Calculated properties

| Compound | Symmetry | Case | Functional | Remark | net spin moment [μB/atom] | experiment |
|---|---|---|---|---|---|---|
| CoPtCu | C2/m | - | DFT-r2SCAN | - | 0.71 | - |
| BaSrFeRuO₆ | R3̄m | superlattice, 2/2 stacking | DFT-PBEsol | - | 0.62 | - |
| Ta₂MoFe | P4/mmm | - | WC | - | 0.13 | - |
| Co3Ni3Pt2 | Pmmn | 2 + 2 superlattice | DFT-PBEsol | - | 0.98 | - |
| VWO₄ | Pmn2₁ | superlattice, 2/2 stacking | DFT-PBEsol | - | 0.24 | - |
| TiCu2Al | P4/mmm | - | DFT-r2SCAN | - | 0.24 | - |
| IrRhCo₈ | P2/m | superlattice, 1/1 stacking | DFT (LDA) | - | 1.17 | - |
| CrFeNi₈ | P4/m | superlattice, 1/1 stacking | DFT-PBEsol | doubtful | 0.36 | - |
| TmPdSb | F4̄3m | - | DFT-r2SCAN | - | 0.57 | - |
| GdNiSn | P63/mmc | - | DFT-r2SCAN | - | 2.37 | - |
| Sc₂IrCo | Fm3̄m | - | DFT-HSE06 | - | 0.10 | - |
| HfVSe₂S₂ | P3̄m1 | superlattice, 2/2 stacking | rMS-RPBEl | - | 0.19 | - |
| Co₄Pd | Immm | - | DFT-r2SCAN | - | 1.54 | - |
| MgMnW₂O₈ | P1̄ | superlattice, 2/2 stacking | DFT-PBEsol | not the ground state | 0.42 | - |
| dichromium phosphide | Fm3̄m | - | DFT-HSE06 | - | 2.12 | - |
| MnCuCo4Sn2 | P4/mmm | 1 + 1 superlattice | DFT (LDA) | - | 0.48 | - |
| Fe₂NiGa | F4̄3m | - | DFT (LDA) | - | 1.12 | saturation moment per atom = 1.222 μB (inverse Heusler, Hg2CuTi type, SQUID magnetometry) |
| Mn2SSe2 | - | sheet, two layers, turned 180°, Se over Se | DFT-HSE06 | - | 1.60 | - |
| Rb2MnCl4 | I4/mmm | - | DFT-PBEsol | not the ground state | 0.71 | - |
| HfTiBr6 | P-31m | - | EV93 | doubtful: the k-mesh, or the interpolation on it, may be too coarse | 0.07 | - |
| Mn₅Fe | Cmmm | - | DFT-PBEsol | doubtful | 0.04 | - |
| Nb₂Fe | I4/mmm | - | PBEsol+SOC | - | 0.24 | - |
| Mn₂FeIr₂CoGa₂ | P4̄m2 | - | DFT-HSE06 | - | 1.55 | - |
| MnIrPt₂ | P4/mmm | - | WC | not the ground state | 0.88 | - |